Simulation summary

## full-Heusler Co₂MnSb
r²SCAN results
G: 89 GPa
E-modulus: 231 GPa

## Ca16Cr15TaO48 (P-1)
r²SCAN+U results
G: 107 GPa
E-modulus: 271 GPa

## ordered Mg₀.₂Cd₀.₈O (#156)
HSE results
computed Eg^dir: 1.01 eV

## SrSnO2 (Pmmn), (001) surface
band alignment (HSE06, as a correction to r²SCAN+rVV10) results
energy difference EC − E(H⁺/H₂) at pH 7 (HSE06, vacuum scale): 0.07 eV
HSE06 driving force for water oxidation at pH 7: 0.48 eV
HSE06 limiting driving force for water splitting at pH 7 on the most stable surface: 0.07 eV

## Zr₅Sb₃ (#62)
r²SCAN+rVV10 results
formation energy per atom: -0.80 eV per atom

## D03 Fe₃Co(211) surface
r²SCAN results
surface formation energy: 2.79 J/m^2

## BaZrO₃ (#194)
HSE results
computed Eg^dir: 4.64 eV
computed electronic band gap Eg with SOC included: 4.64 eV
experiment: BaZrO3 (cubic perovskite, Pm-3m): smallest direct gap = 4.89 eV (UV-visible transmittance), band gap = 4.8 eV (powder, UV-visible spectroscopy)

## BiInS₃ (#36)
an optimally tuned hybrid with spin-orbit coupling results
computed energy band gap: 1.76 eV
experiment: BiInS3 (Pnma): band gap = 1.3 eV (film, 500 nm, optical absorption)

## Rb₂CrO₄ (#62)
r²SCAN results
net spin moment: 0.00 Bohr magnetons per atom

## HfSe₃ (#11)
r²SCAN+rVV10 results
area-normalized exfoliation energy: 21.0 meV/Å^2
monolayer ionization potential: 5.602 eV
net sheet magnetisation of a free-standing layer: 0 μB per nm²
computed ΔE (lowest direct gap − fundamental gap, free-standing 1L): 0.31 eV
computed ΔEg (free-standing 1L − bulk): 0.22 eV

## InSiSe3 (P-31m)
r²SCAN results
E_form of the lowest-energy stoichiometric antisite pair: 2.52 eV

## In6WO12 (R-3), (0001) surface
r²SCAN+rVV10 results
valence band maximum below the vacuum level: 7.18 eV

## AcAgBi2 (P4/nmm)
r²SCAN+rVV10 results
G: 25 GPa
E-modulus: 65 GPa

## L12 HfRh₃
r²SCAN results
G: 126 GPa
E-modulus: 321 GPa

## Sr₂NbO₄Cl (#57)
r²SCAN results
volume: 18.9 A^3/atom

## tetradymite-type Bi₂Te₂Se (#166)
HSE results
computed energy band gap: 0.56 eV
experiment: band gap = 0.3 eV (n-type)